Computed values

| formula | space group | system | theory | remark | result | lab value |
|---|---|---|---|---|---|---|
| Ge₂N₂O | Cmc2₁ | - | DFT (PBEsol) | doubtful: it includes the strain energy of another functional's geometry | energy of formation -0.59 eV per atom | - |
| ordered In₀.₅Ga₀.₅Se | Cm | atomically thin sheet, 1 ML | PBE+D3(BJ) | doubtful | electron affinity 4.22 eV | - |
| CoSi₂ | I4/mmm | neutral native cobalt interstitial, 24-atom supercell at -1.2% (001) epitaxial strain | DFT (PBE) | - | density of states within about 0.4 eV of the Fermi level 0.351 states/eV per atom | - |
| GaN | - | (101̄0) slab, 11.2-Å-thick slab | HSE06@PBE | - | electron affinity 3.89 eV | electron affinity = 4.06 eV ((10-10) face, scanning tunnelling spectroscopy in vacuum) |